Task: estimate the GGA-PBEsol result for Pt3Zn3As2 in Pmm2, orthorhombic.
Answer: N(E) within ~0.2 eV of E_F 0.440 states/eV per atom

Q: What does GGA-PBEsol give for TiSiC2 in P3m1, trigonal (+0.8% equibiaxial strain in (11-20))?
A: The strain energy is 1.124 meV per atom and the mean in-plane stress (negative in compression) is 2.430 GPa.

Task: estimate the LDA result for MgHgZn4S6 in R3m, rhombohedral.
Answer: density ρ 4.669 g/cc, average nearest-neighbour interatomic distance 2.322 Å, lattice parameter a 3.830 Å, c-axis lattice parameter 57.02 Å and mean Hg-site bond distance (CN = 4) 2.483 Å

Task: estimate the GGA-PBE result for TiMo2NiGe8 in Pm, monoclinic (-2% equibiaxial strain in (010)).
Answer: volume 15.9 Å3/atom

Q: What does Stillinger-Weber (force field) give for ordered Cd0.5Zn0.5S in P3m1, trigonal?
A: The Hill shear modulus is 38.30 GPa, the VRH Young's modulus is 98.95 GPa, the C11 is 138.4 GPa, the C12 is 52.38 GPa, the C13 is 48.91 GPa and the C33 is 135.2 GPa.

Q: What does GLLB-SC give for zinc-blende hafnium monocarbide in F-43m, cubic (+3% axial strain along [001] at fixed cross-section) (remark: doubtful)?
A: The hole effective mass (harmonic mean over directions) is 0.791 m_e.

Task: estimate the PET-OMat-S (machine-learned potential) result for LiFeHf2O6 in R3.
Answer: C44 58.94 GPa, Poisson's ratio (Hill) 0.288, speed of sound (longitudinal, polycrystalline) 5.516 km/s, shear sound speed (polycrystalline) 3.010 km/s and θ_D from the mean sound velocity 441.5 K

Q: What does r²SCAN give for C14 HfAl2 (+3% equibiaxial strain in (0001)) (remark: doubtful)?
A: The strain energy is 25.70 meV per atom.

Q: What does GGA-PBEsol give for ordered Ge0.375Si0.625 in Amm2, orthorhombic (+2% equibiaxial strain in (100)) (remark: without LO-TO splitting)?
A: The highest phonon wavenumber at q = 0 (without LO–TO splitting) is 466 cm-1.

Task: estimate the PET-MAD-S 1.6 (machine-learned potential) result for Sn4Ge9Si3 in P3m1 (remark: without LO-TO splitting).
Answer: highest phonon wavenumber at q = 0 (without LO–TO splitting) 444 cm-1

Q: What does r²SCAN give for Ba2MnFeO6 in P4/mmm, tetragonal ((001) plane strained biaxially by +3%, remaining dimensions unchanged)?
A: The N(E) within ~0.2 eV of E_F is 0.157 states/eV per atom, the spin polarisation near the Fermi level is 43.61 % and the maximum spin magnetic moment on a single atom is 3.166 Bohr magnetons.

Task: estimate the revTPSS result for B2 ruthenium monoaluminide in Pm-3m, cubic (-1.2% equibiaxial strain in (001)).
Answer: lowest zone-center optical phonon frequency (negative if imaginary) 333.4 cm-1

Q: What does Stillinger-Weber (force field) give for ordered Hg0.5Zn0.5S in P3m1, trigonal (using the HgZnSe2 cell parameters)?
A: The lowest zone-center optical phonon frequency (negative if imaginary) is 77.94 cm-1.

Q: What does LDA give for Si2CO6 in C2 (+1.2% uniaxial strain along [010])?
A: The electron band mass is 0.55 m_e.

Task: estimate the GGA-PBEsol result for Hg3SSeTe in Imm2, orthorhombic (using the Cd3SSeTe cell parameters).
Answer: calculated band-gap energy 0.00 eV

Task: estimate the GGA-PBEsol result for Ag2AuSn in F-43m, cubic.
Answer: N(E) within ~0.2 eV of E_F 0.236 states/eV per atom and average Fermi velocity 10.26 10⁵ m/s

Task: estimate the r²SCAN result for TiTaRu2 in P4/mmm, tetragonal (under 2 GPa pressure).
Answer: N(E) within ~0.2 eV of E_F 0.710 states/eV per atom and average Fermi velocity 3.162 10⁵ m/s

Q: What does PBE+U give for Cu3NiO3 in R-3c?
A: The volume is 12.6 Å3/atom.

In the lab, MgZn2O3 (alloy, P63mc) shows a band gap of 3.99 eV (film, optical transmission).
Q: What does PBEsol+D3 give for MgZn2O3 in Cmc21, orthorhombic (Cmc21 chemical order, 33% hetero-pairs)?
A: The calculated minimum direct band gap is 1.264 eV.

Q: What does LDA give for magnesium tin nitride (MgSnN2) in R3m, rhombohedral (+3% equibiaxial strain in (11-20))?
A: The lowest zone-center optical phonon frequency (negative if imaginary) is 114.6 cm-1.

Task: estimate the PBE+D3(BJ) result for NbWMo2S8 in Cm, monoclinic ([010] axis strained uniaxially by +2.4%).
Answer: strain energy 5.642 meV per atom and longitudinal stress in uniaxial tension (+) or compression (−) 4.544 GPa

Experiment gives CdF2 (Fm-3m) a Poisson's ratio of 0.358 (fluorite, 295 K, Hill average of single-crystal constants, ultrasonic pulse), a longitudinal speed of sound of 4.829 km/s (fluorite, 295 K, Hill average of single-crystal constants, ultrasonic pulse), a transverse speed of sound of 2.274 km/s (fluorite, 295 K, Hill average of single-crystal constants, ultrasonic pulse) and a Debye temperature of 328 K.
Q: What does GGA-PBEsol give for cubic cadmium(II) fluoride?
A: The Poisson's ratio (Hill) is 0.374, the speed of sound (longitudinal, polycrystalline) is 4.831 km/s, the shear sound speed (polycrystalline) is 2.164 km/s and the θ_D from the mean sound velocity is 307.6 K.

Task: estimate the GGA-PBEsol result for La2TiGaO6 in P4/mmm, tetragonal.
Answer: N(E) within ~0.2 eV of E_F 0.341 states/eV per atom, spin polarisation near the Fermi level 39.10 % and maximum spin magnetic moment on a single atom 0.282 Bohr magnetons

Q: What does GGA-PBEsol give for Ag2CoAl in P3m1, trigonal (under 2.5 GPa pressure)?
A: The N(E) within ~0.2 eV of E_F is 0.627 states/eV per atom, the average Fermi velocity is 3.919 10⁵ m/s, the spin polarisation near the Fermi level is -40.57 % and the maximum spin magnetic moment on a single atom is 1.218 Bohr magnetons.

Q: What does GGA-PBEsol give for Mg6S5Se in P3m1, trigonal (+1% equibiaxial strain in (10-10))?
A: The c-axis lattice parameter is 19.84 Å, the density ρ is 2.285 g/cc, the average nearest-neighbour interatomic distance is 2.463 Å, the minimum distance from Se to its nearest neighbors is 2.528 Å, the first-shell Se bond distance (max.) is 2.585 Å and the perpendicular strain ε_⊥ along the (10-10) normal is -1.070 %.

Task: estimate the WC result for CsLaSn2S6 in P4/mmm, tetragonal.
Answer: volume 25.5 Å3/atom

Q: What does GGA-PBE give for MoFe3B3 in Cmcm, orthorhombic?
A: The net spin moment is 0.71 μB/atom.

Task: estimate the GGA-PBEsol result for Li4TeSeO8 in Amm2, orthorhombic (-1.5% equibiaxial strain in (001)).
Answer: volume 11.3 Å3/atom

Task: estimate the LDA result for rhombohedral elemental antimony in R-3m, rhombohedral (remark: doubtful).
Answer: N(E) within ~0.4 eV of E_F 0.161 states/eV per atom

Task: estimate the SCAN result for NaMg14Ta in P-6m2, hexagonal.
Answer: ΔE_f 0.14 eV per atom

When CsCl (Pm-3m) is measured, a = 4.121 Å (CsCl type, 298 K, X-ray diffraction) and the density is 3.97 g/cm³ (288 to 298 K).
Task: estimate the GGA-PBE result for α-CsCl in Pm-3m.
Answer: lattice parameter a 4.206 Å, density ρ 3.757 g/cc, average nearest-neighbour interatomic distance 3.643 Å, minimum distance from Cl to its nearest neighbors 3.643 Å and first-shell Cl bond distance (max.) 3.643 Å

Q: What does GGA-PBE give for HfTa2Nb2C5 in R-3m (-4.5% biaxial strain in the (0001) plane)?
A: The calculated band-gap energy is 0.00 eV.